K2CuIn3Se6 in C2/c, #15 | SCAN | enthalpy of formation: -0.9 eV per atom
TmAu2 in I4/mmm, #139 | HSE06, corrected for spin-orbit coupling | enthalpy of formation: -0.9 eV per atom
Ba2ZnSi2O7 in C2/c | PBE0 | calculated bandgap energy: 6.6 eV
cubic FeS2 | rVV10 | polycrystalline shear modulus G: 124 GPa | orientation-averaged Young's modulus: 288 GPa | isotropic transverse contraction ratio: 0.164 | C11: 362 GPa | C12: 33.9 GPa | C13: 33.9 GPa [lab value: shear modulus 125.8 GPa (pyrite, isotropic mean value for mineral), Young's modulus 299.9 GPa (pyrite), Poisson's ratio 0.137 (pyrite), C11 366 GPa (pyrite), C12 32 GPa (single crystal, x-ray thermal diffuse scattering)]
YNiAl in P-62m | HSE | enthalpy of formation: -0.6 eV per atom
thortveitite-type Mn2P2O7 | HSEsol (remark: of the electrons alone, at long wavelengths) | refractive index: 1.71 | double refraction: 0.0252 [lab value: refractive index 1.695 (at 589 nm)]
Pt in Fm-3m, #225 | AM05 | longitudinal velocity of sound: 4.17 km s⁻¹ | S-wave velocity VS: 1.74 km s⁻¹ | Debye temperature: 238 K [lab value: longitudinal speed of sound 4.08 km/s (polycrystal), transverse speed of sound 1730 m/s, or 1.73 km/s (293 K), Debye temperature 230 K (fcc)]
rhombohedral PrAlO3 | GGA-PBEsol (remark: of the electrons alone, at long wavelengths) | refractive index: 2.16 | double refraction: 0.0250
CaCu5-type LaNi5 | r²SCAN | cohesive energy E_coh: 4.75 eV per atom
alpha-NiS in P6_3/mmc, #194 | DFT-LDA | enthalpy of formation: -0.4 eV per atom [lab value: formation enthalpy -92.8 kJ/mol (NiAs type, 298 K)]
YNiAl2 in Cmcm | PET-OMat (a learned potential that was trained on PBE), at its own relaxed structure and not DFT's | enthalpy of formation: -0.6 eV per atom
D024 TiPd3 in P63/mmc | GGA-PBE | unit cell dimension c: 9.065 Å [lab value: a = 5.489, c = 8.964 Å (DO24)]
PbTaSe2 in P-6m2, #187 | optB88-vdW | lattice constant a: 3.480 Å | unit cell dimension c: 9.477 Å [lab value: a = 3.447, c = 9.353 Å (295 K, powder X-ray diffraction)]
inverse spinel MgIn2S4 in Imma, #74 | LAK | B0: 74 GPa
Li2In2SiSe6 in Cc, #9, geometry: r2SCAN-rVV10 | HSE06 with spin-orbit coupling | calculated direct band gap: 2.40 eV [lab value: band gap 2.54 eV (powder)]
Co2B in I4/mcm, #140 | PBE+D3 | enthalpy of formation: -0.3 eV per atom